Simulation summary

formula & symmetry & system & theory & volume [Å³/atom] & measured \\
\hline
rock salt tin antimonide & Fm-3m & +2.4% biaxial strain in the (001) plane & PBE+D3(BJ) & 29.4 & unstrained SnSb (Fm-3m): volume = 28.79 Å³/atom (diffraction) \\
B2 ScMg & - & - & PET-OMat-S (machine-learned potential) & 23.3 & - \\